First-principles data

Pt2Si (space group Fm-3m) | r²SCAN | mean atomic volume 15.4 A^3/atom; vs measured: Pt2Si (I4/mmm): volume = 15.49 Å³/atom (diffraction)
AlNH2 (space group P3m1) | r²SCAN+D3(BJ) | mean atomic volume 9.5 A^3/atom